First-principles data

Q: What does Boltzmann equation in the hybrid HSE06 give for CaSc4Si3O13 (P63) (temperature: 300)?
A: The average κL at room temperature (HSE06, BTE) is 3.54 W/(m K), the LTC in the most thermally resistive direction at room temperature from the phonon Boltzmann equation at the HSE06 level is 2.92 W/(m K), the max-to-min anisotropy ratio of the phonon thermal conductivity at room temperature from HSE06 BTE calculations is 1.63, the average phonon linewidth-to-frequency ratio at room temperature from the Boltzmann transport equation with HSE06 is 2.14 % and the wave-like tunneling fraction of κL at room temperature from the Boltzmann transport equation with HSE06 is 25.18 %.

Q: What does Boltzmann equation in the hybrid HSE06 give for TmAgW2O8 (I-4) (temperature: 300)?
A: The average κL at room temperature (HSE06, BTE) is 1.58 W/(m K), the LTC in the most thermally resistive direction at room temperature from the phonon Boltzmann equation at the HSE06 level is 1.50 W/(m K), the max-to-min anisotropy ratio of the phonon thermal conductivity at room temperature from HSE06 BTE calculations is 1.08, the HSE06 average phonon linewidth-to-frequency ratio at room temperature is 4.5 % and the HSE06 coherence fraction κC/(κP + κC) at room temperature is 26.09 %.

Task: estimate the Boltzmann equation in the hybrid HSE06+D3 result for TiS3 (P21/m) (temperature: 300).
Answer: average κL at room temperature (HSE06, BTE) 10.99 W/(m K), LTC in the most thermally resistive direction at room temperature from the phonon Boltzmann equation at the HSE06 level 2.34 W/(m K), max-to-min anisotropy ratio of the phonon thermal conductivity at room temperature from HSE06 BTE calculations 8.26, average phonon linewidth-to-frequency ratio at room temperature from the Boltzmann transport equation with HSE06 1.70 % and wave-like tunneling fraction of κL at room temperature from the Boltzmann transport equation with HSE06 2.00 %
In the lab, it shows a thermal conductivity of 3.5 W/(m K) (polycrystal, 95% dense, laser flash diffusivity from 323 K).

Q: What does Boltzmann equation in the hybrid HSE06 give for LiCu2AsS4 (I-42m) (temperature: 300)?
A: The average κL at room temperature (HSE06, BTE) is 4.53 W/(m K), the LTC in the most thermally resistive direction at room temperature from the phonon Boltzmann equation at the HSE06 level is 4.19 W/(m K), the max-to-min anisotropy ratio of the phonon thermal conductivity at room temperature from HSE06 BTE calculations is 1.25, the average phonon linewidth-to-frequency ratio at room temperature from the Boltzmann transport equation with HSE06 is 3.97 % and the wave-like tunneling fraction of κL at room temperature from the Boltzmann transport equation with HSE06 is 3.37 %.

Q: What does Boltzmann equation in the hybrid HSE06+D3 give for BiSbTe3 (R3m) (temperature: 300)?
A: The average κL at room temperature (HSE06, BTE) is 1.86 W/(m K), the LTC in the most thermally resistive direction at room temperature from the phonon Boltzmann equation at the HSE06 level is 1.237 W/(m K), the max-to-min anisotropy ratio of the phonon thermal conductivity at room temperature from HSE06 BTE calculations is 1.76, the average phonon linewidth-to-frequency ratio at room temperature from the Boltzmann transport equation with HSE06 is 2.04 % and the wave-like tunneling fraction of κL at room temperature from the Boltzmann transport equation with HSE06 is 5.64 %.
Measurements on BiSbTe3 (R-3m) find a thermal conductivity of 1 W/(m K) (lattice part, p-type).

Q: What does Boltzmann equation in the hybrid HSE06 give for chalcopyrite CuGaSe2 (temperature: 300)?
A: The average κL at room temperature (HSE06, BTE) is 7.04 W/(m K), the LTC in the most thermally resistive direction at room temperature from the phonon Boltzmann equation at the HSE06 level is 6.66 W/(m K), the max-to-min anisotropy ratio of the phonon thermal conductivity at room temperature from HSE06 BTE calculations is 1.17 and the average phonon linewidth-to-frequency ratio at room temperature from the Boltzmann transport equation with HSE06 is 1.77 %.

Q: What does Boltzmann equation in the hybrid HSE06 give for hexagonal GaP (temperature: 300)?
A: The average κL at room temperature (HSE06, BTE) is 113.93 W/(m K), the LTC in the most thermally resistive direction at room temperature from the phonon Boltzmann equation at the HSE06 level is 109.28 W/(m K), the max-to-min anisotropy ratio of the phonon thermal conductivity at room temperature from HSE06 BTE calculations is 1.06, the average phonon linewidth-to-frequency ratio at room temperature from the Boltzmann transport equation with HSE06 is 0.50 % and the wave-like tunneling fraction of κL at room temperature from the Boltzmann transport equation with HSE06 is 0.00 %.
Experimentally, GaP (zincblende, F-43m) has a thermal conductivity of 77 W/(m K) (298 K).

Task: estimate the Boltzmann equation in the hybrid HSE06 result for Cs3Mn3V4O16 (P-1) (temperature: 300) (remark: without scattering by spins).
Answer: average κL at room temperature (HSE06, BTE) 0.85 W/(m K), LTC in the most thermally resistive direction at room temperature from the phonon Boltzmann equation at the HSE06 level 0.41 W/(m K) and max-to-min anisotropy ratio of the phonon thermal conductivity at room temperature from HSE06 BTE calculations 3.00

Q: What does Boltzmann equation in the hybrid HSE06 give for chalcopyrite BeSiAs2 (temperature: 300)?
A: The average κL at room temperature (HSE06, BTE) is 138.60 W/(m K), the LTC in the most thermally resistive direction at room temperature from the phonon Boltzmann equation at the HSE06 level is 137.73 W/(m K), the max-to-min anisotropy ratio of the phonon thermal conductivity at room temperature from HSE06 BTE calculations is 1.02, the average phonon linewidth-to-frequency ratio at room temperature from the Boltzmann transport equation with HSE06 is 0.19 % and the wave-like tunneling fraction of κL at room temperature from the Boltzmann transport equation with HSE06 is 0.34 %.

Task: estimate the Boltzmann equation in the hybrid HSE06 result for SrZrSe3 (Pnma) (temperature: 300).
Answer: average κL at room temperature (HSE06, BTE) 1.38 W/(m K), LTC in the most thermally resistive direction at room temperature from the phonon Boltzmann equation at the HSE06 level 0.82 W/(m K), max-to-min anisotropy ratio of the phonon thermal conductivity at room temperature from HSE06 BTE calculations 2.94, average phonon linewidth-to-frequency ratio at room temperature from the Boltzmann transport equation with HSE06 2.83 % and wave-like tunneling fraction of κL at room temperature from the Boltzmann transport equation with HSE06 16.48 %

Q: What does Boltzmann equation in the hybrid HSE06 give for CaAs2P (P-1) (temperature: 300)?
A: The average κL at room temperature (HSE06, BTE) is 3.25 W/(m K), the LTC in the most thermally resistive direction at room temperature from the phonon Boltzmann equation at the HSE06 level is 2.28 W/(m K), the max-to-min anisotropy ratio of the phonon thermal conductivity at room temperature from HSE06 BTE calculations is 1.94, the average phonon linewidth-to-frequency ratio at room temperature from the Boltzmann transport equation with HSE06 is 1.70 % and the wave-like tunneling fraction of κL at room temperature from the Boltzmann transport equation with HSE06 is 3.31 %.

Task: estimate the Boltzmann equation in the hybrid HSE06 result for chalcopyrite CdSnAs2 (temperature: 300) (remark: k-mesh untested).
Answer: average κL at room temperature (HSE06, BTE) 9.41 W/(m K), LTC in the most thermally resistive direction at room temperature from the phonon Boltzmann equation at the HSE06 level 9.38 W/(m K) and max-to-min anisotropy ratio of the phonon thermal conductivity at room temperature from HSE06 BTE calculations 1.01
Experimentally, CdSnAs2 (I-42d) has a thermal conductivity of 4 W/(m K) (chalcopyrite, 300 K).

Q: What does Boltzmann equation in the hybrid HSE06 give for Y2SiSe (I41/amd) (temperature: 300) (remark: without scattering by electrons; metallic, and in good metals electrons carry most of the heat; the lattice part leaves out scattering by electrons, so may be too high)?
A: The average κL at room temperature (HSE06, BTE) is 20.76 W/(m K), the LTC in the most thermally resistive direction at room temperature from the phonon Boltzmann equation at the HSE06 level is 18.06 W/(m K) and the max-to-min anisotropy ratio of the phonon thermal conductivity at room temperature from HSE06 BTE calculations is 1.22.

Q: What does Boltzmann equation in the hybrid HSE06 give for SrSiO3 (P-1) (temperature: 300)?
A: The average κL at room temperature (HSE06, BTE) is 2.19 W/(m K), the LTC in the most thermally resistive direction at room temperature from the phonon Boltzmann equation at the HSE06 level is 1.72 W/(m K), the max-to-min anisotropy ratio of the phonon thermal conductivity at room temperature from HSE06 BTE calculations is 1.66, the average phonon linewidth-to-frequency ratio at room temperature from the Boltzmann transport equation with HSE06 is 2.33 % and the wave-like tunneling fraction of κL at room temperature from the Boltzmann transport equation with HSE06 is 14.45 %.

Q: What does Boltzmann equation in the hybrid HSE06 give for Ca2Ni3O8 (C2/m) (temperature: 300)?
A: The average κL at room temperature (HSE06, BTE) is 20.94 W/(m K), the LTC in the most thermally resistive direction at room temperature from the phonon Boltzmann equation at the HSE06 level is 14.78 W/(m K), the max-to-min anisotropy ratio of the phonon thermal conductivity at room temperature from HSE06 BTE calculations is 1.73, the average phonon linewidth-to-frequency ratio at room temperature from the Boltzmann transport equation with HSE06 is 0.63 % and the wave-like tunneling fraction of κL at room temperature from the Boltzmann transport equation with HSE06 is 1.13 %.

Q: What does Boltzmann equation in the hybrid HSE06 give for YAlSe3 (Pm) (temperature: 300)?
A: The average κL at room temperature (HSE06, BTE) is 1.56 W/(m K), the LTC in the most thermally resistive direction at room temperature from the phonon Boltzmann equation at the HSE06 level is 0.67 W/(m K), the max-to-min anisotropy ratio of the phonon thermal conductivity at room temperature from HSE06 BTE calculations is 4.09, the average phonon linewidth-to-frequency ratio at room temperature from the Boltzmann transport equation with HSE06 is 3.40 % and the wave-like tunneling fraction of κL at room temperature from the Boltzmann transport equation with HSE06 is 8.00 %.

Task: estimate the Boltzmann equation in the hybrid HSE06+D3 result for GeS2 (P42/nmc) (temperature: 300).
Answer: average κL at room temperature (HSE06, BTE) 27.09 W/(m K), LTC in the most thermally resistive direction at room temperature from the phonon Boltzmann equation at the HSE06 level 1.58 W/(m K), max-to-min anisotropy ratio of the phonon thermal conductivity at room temperature from HSE06 BTE calculations 25.23, average phonon linewidth-to-frequency ratio at room temperature from the Boltzmann transport equation with HSE06 0.70 % and wave-like tunneling fraction of κL at room temperature from the Boltzmann transport equation with HSE06 0.00 %

Q: What does Boltzmann equation in the hybrid HSE06 give for CdAs2 (I4122) (temperature: 300)?
A: The average κL at room temperature (HSE06, BTE) is 3.46 W/(m K), the LTC in the most thermally resistive direction at room temperature from the phonon Boltzmann equation at the HSE06 level is 2.71 W/(m K), the max-to-min anisotropy ratio of the phonon thermal conductivity at room temperature from HSE06 BTE calculations is 1.83, the average phonon linewidth-to-frequency ratio at room temperature from the Boltzmann transport equation with HSE06 is 1.90 % and the wave-like tunneling fraction of κL at room temperature from the Boltzmann transport equation with HSE06 is 3.00 %.

Task: estimate the Boltzmann equation in the hybrid HSE06+D3 result for Sb2Te3 (R-3m) (temperature: 300).
Answer: average κL at room temperature (HSE06, BTE) 2.04 W/(m K), LTC in the most thermally resistive direction at room temperature from the phonon Boltzmann equation at the HSE06 level 1.338 W/(m K), max-to-min anisotropy ratio of the phonon thermal conductivity at room temperature from HSE06 BTE calculations 1.79, average phonon linewidth-to-frequency ratio at room temperature from the Boltzmann transport equation with HSE06 2.52 % and wave-like tunneling fraction of κL at room temperature from the Boltzmann transport equation with HSE06 7.51 %
When Sb2Te3 (R-3m) is measured, the thermal conductivity is 0.024 W/(cm K), or 2.4 W/(m K) (298 K, lattice part).

Task: estimate the Boltzmann equation in the hybrid HSE06 result for KNbSe2 (P63/mmc) (temperature: 300).
Answer: average κL at room temperature (HSE06, BTE) 8.22 W/(m K), LTC in the most thermally resistive direction at room temperature from the phonon Boltzmann equation at the HSE06 level 3.86 W/(m K), max-to-min anisotropy ratio of the phonon thermal conductivity at room temperature from HSE06 BTE calculations 2.69, average phonon linewidth-to-frequency ratio at room temperature from the Boltzmann transport equation with HSE06 0.76 % and wave-like tunneling fraction of κL at room temperature from the Boltzmann transport equation with HSE06 1.49 %

Task: estimate the Boltzmann equation in the hybrid HSE06 result for K3Cu3As2 (R-3m) (temperature: 300).
Answer: average κL at room temperature (HSE06, BTE) 0.82 W/(m K), LTC in the most thermally resistive direction at room temperature from the phonon Boltzmann equation at the HSE06 level 0.74 W/(m K), max-to-min anisotropy ratio of the phonon thermal conductivity at room temperature from HSE06 BTE calculations 1.15, average phonon linewidth-to-frequency ratio at room temperature from the Boltzmann transport equation with HSE06 4.80 % and wave-like tunneling fraction of κL at room temperature from the Boltzmann transport equation with HSE06 17.74 %

Q: What does Boltzmann equation in the hybrid HSE06 give for CuInSeS (Cc) (temperature: 300)?
A: The average κL at room temperature (HSE06, BTE) is 6.02 W/(m K), the phonon thermal conductivity κph at room temperature in the direction of poorest heat conduction, calculated with HSE06 is 5.59 W/(m K), the ratio of the largest to the smallest principal lattice thermal conductivity at room temperature calculated with the HSE06 hybrid functional is 1.21, the HSE06 average phonon linewidth-to-frequency ratio at room temperature is 3.0 % and the wave-like tunneling fraction of κL at room temperature from the Boltzmann transport equation with HSE06 is 1.78 %.

Task: estimate the Boltzmann equation in the hybrid HSE06 result for ZnInAlTe4 (I-4) (temperature: 300).
Answer: average κL at room temperature (HSE06, BTE) 4.83 W/(m K), LTC in the most thermally resistive direction at room temperature from the phonon Boltzmann equation at the HSE06 level 4.49 W/(m K), max-to-min anisotropy ratio of the phonon thermal conductivity at room temperature from HSE06 BTE calculations 1.23, average phonon linewidth-to-frequency ratio at room temperature from the Boltzmann transport equation with HSE06 0.94 % and wave-like tunneling fraction of κL at room temperature from the Boltzmann transport equation with HSE06 0.91 %

Q: What does Boltzmann equation in the hybrid HSE06 give for chalcopyrite CuAlS2 (temperature: 300)?
A: The average κL at room temperature (HSE06, BTE) is 6.07 W/(m K), the LTC in the most thermally resistive direction at room temperature from the phonon Boltzmann equation at the HSE06 level is 6.02 W/(m K), the max-to-min anisotropy ratio of the phonon thermal conductivity at room temperature from HSE06 BTE calculations is 1.02, the average phonon linewidth-to-frequency ratio at room temperature from the Boltzmann transport equation with HSE06 is 2.58 % and the wave-like tunneling fraction of κL at room temperature from the Boltzmann transport equation with HSE06 is 2.22 %.

Task: estimate the Boltzmann equation in the hybrid HSE06 result for MgB2O4 (Pbcn) (temperature: 300).
Answer: average κL at room temperature (HSE06, BTE) 6.68 W/(m K), phonon thermal conductivity κph at room temperature in the direction of poorest heat conduction, calculated with HSE06 3.70 W/(m K), ratio of the largest to the smallest principal lattice thermal conductivity at room temperature calculated with the HSE06 hybrid functional 3.28, HSE06 average phonon linewidth-to-frequency ratio at room temperature 2.2 % and wave-like tunneling fraction of κL at room temperature from the Boltzmann transport equation with HSE06 8.92 %

Q: What does Boltzmann equation in the hybrid HSE06 give for Hg2ZnTe3 (Imm2) (temperature: 300)?
A: The average κL at room temperature (HSE06, BTE) is 1.41 W/(m K), the LTC in the most thermally resistive direction at room temperature from the phonon Boltzmann equation at the HSE06 level is 1.33 W/(m K), the max-to-min anisotropy ratio of the phonon thermal conductivity at room temperature from HSE06 BTE calculations is 1.16, the average phonon linewidth-to-frequency ratio at room temperature from the Boltzmann transport equation with HSE06 is 4.74 % and the wave-like tunneling fraction of κL at room temperature from the Boltzmann transport equation with HSE06 is 4.74 %.

Q: What does Boltzmann equation in the hybrid HSE06 give for AgGaTe2 (I-42d) (temperature: 300)?
A: The average κL at room temperature (HSE06, BTE) is 2.08 W/(m K), the LTC in the most thermally resistive direction at room temperature from the phonon Boltzmann equation at the HSE06 level is 2.07 W/(m K), the max-to-min anisotropy ratio of the phonon thermal conductivity at room temperature from HSE06 BTE calculations is 1.00 and the average phonon linewidth-to-frequency ratio at room temperature from the Boltzmann transport equation with HSE06 is 2.58 %.
Measurements on it find a thermal conductivity of 1 W/(m K) (chalcopyrite, 300 K).

Q: What does Boltzmann equation in the hybrid HSE06 give for orthorhombic Ba2SiO4 (temperature: 300)?
A: The average κL at room temperature (HSE06, BTE) is 0.90 W/(m K), the LTC in the most thermally resistive direction at room temperature from the phonon Boltzmann equation at the HSE06 level is 0.80 W/(m K), the max-to-min anisotropy ratio of the phonon thermal conductivity at room temperature from HSE06 BTE calculations is 1.20, the average phonon linewidth-to-frequency ratio at room temperature from the Boltzmann transport equation with HSE06 is 7.09 % and the wave-like tunneling fraction of κL at room temperature from the Boltzmann transport equation with HSE06 is 41.10 %.

Task: estimate the Boltzmann equation in the hybrid HSE06 result for V2Si2O7 (P-1) (temperature: 300) (remark: without scattering by spins).
Answer: average κL at room temperature (HSE06, BTE) 6.37 W/(m K), LTC in the most thermally resistive direction at room temperature from the phonon Boltzmann equation at the HSE06 level 6.20 W/(m K) and max-to-min anisotropy ratio of the phonon thermal conductivity at room temperature from HSE06 BTE calculations 1.05

Q: What does Boltzmann equation in the hybrid HSE06 give for Ca3(BO3)P (P63/mmc) (temperature: 300)?
A: The average κL at room temperature (HSE06, BTE) is 3.04 W/(m K), the LTC in the most thermally resistive direction at room temperature from the phonon Boltzmann equation at the HSE06 level is 2.87 W/(m K), the max-to-min anisotropy ratio of the phonon thermal conductivity at room temperature from HSE06 BTE calculations is 1.18, the average phonon linewidth-to-frequency ratio at room temperature from the Boltzmann transport equation with HSE06 is 2.85 % and the wave-like tunneling fraction of κL at room temperature from the Boltzmann transport equation with HSE06 is 11.29 %.

Q: What does Boltzmann equation in the hybrid HSE06 give for Hg2Sn2Sb3P (C2) (temperature: 300) (remark: without scattering by electrons, k-mesh untested; metallic, and in good metals electrons carry most of the heat; the lattice part leaves out scattering by electrons, so may be too high)?
A: The average κL at room temperature (HSE06, BTE) is 1.33 W/(m K), the LTC in the most thermally resistive direction at room temperature from the phonon Boltzmann equation at the HSE06 level is 1.24 W/(m K) and the max-to-min anisotropy ratio of the phonon thermal conductivity at room temperature from HSE06 BTE calculations is 1.13.

Q: What does Boltzmann equation in the hybrid HSE06 give for Li3As (P63/mmc) (temperature: 300)?
A: The average κL at room temperature (HSE06, BTE) is 3.38 W/(m K), the LTC in the most thermally resistive direction at room temperature from the phonon Boltzmann equation at the HSE06 level is 3.30 W/(m K), the max-to-min anisotropy ratio of the phonon thermal conductivity at room temperature from HSE06 BTE calculations is 1.04, the average phonon linewidth-to-frequency ratio at room temperature from the Boltzmann transport equation with HSE06 is 6.57 % and the wave-like tunneling fraction of κL at room temperature from the Boltzmann transport equation with HSE06 is 10.47 %.